Simulation summary

HSE06 gives tetragonal InY2AlN4 (I-4) a volume of 15.2 Å³/atom.
MACE-MPA-0 (machine-learned potential) gives rhombohedral BaTiS3 (R-3c) a volume of 22.4 Å³/atom. When BaTiS3 (P63/mmc) is measured, the volume is 22.92 Å³/atom (diffraction).